Simulation summary

ScMg$_4$ (I4/m, No. 87) by LDA => atomic volume 21.7 Å3/atom
ScInAlN$_3$ (P3m1, No. 156), uniaxially strained by +1% along [0001] by LDA => strain energy 1.249 meV atom⁻¹, uniaxial stress (+ tensile, − compressive) 4.176 GPa
gray tin (Sn), uniaxially strained by -2% along [111] by r²SCAN => mean density of states in a window of roughly ±0.2 eV centred on E$_F$ 0.033 states/eV per atom, strain energy 3.270 meV atom⁻¹, uniaxial stress (+ tensile, − compressive) -1.438 GPa
rock-salt BaS (Fm$\bar{3}$m, No. 225), (110) biaxial strain, ε = -1.6% by HSE => computed energy gap 3.02 eV; vs experimental value: unstrained BaS (Fm-3m): band gap 3.78 eV
antifluorite Li$_2$Se, external pressure of 2 GPa by vdW-DF-cx => m$_h$* (harmonic average over directions) 0.576 m0
InBr (Cmcm, No. 63) by PET-OMat-S (machine-learned potential) => atomic volume 34.1 Å3/atom; vs experimental value: volume 32.67 Å³/atom (diffraction)
β-SrCN$_2$, (0001) biaxial strain, ε = -1.6% by mBJ => m$_h$* (harmonic average over directions) 1.020 m0
B2 RuGa by PET-OMat-S (machine-learned potential) (remark: without LO-TO splitting) => highest optical phonon frequency at Γ 208 cm^-1
RuMg (P-6m2) by PET-MAD-S 1.6 (machine-learned potential) => atomic volume 15.0 Å3/atom
CaC$_6$ (Pm$\bar{3}$m, No. 221), at the lattice parameters of CaB$_6$ by r²SCAN => mean density of states in a window of roughly ±0.2 eV centred on E$_F$ 0.360 states/eV per atom
MgTe (Cmc2$_1$, No. 36) by LDA => m$_h$* (harmonic average over directions) 0.434 m0
TaIrCo$_2$ (P4/mmm, No. 123) by PET-OMAD-S (machine-learned potential) => bulk modulus 282 GPa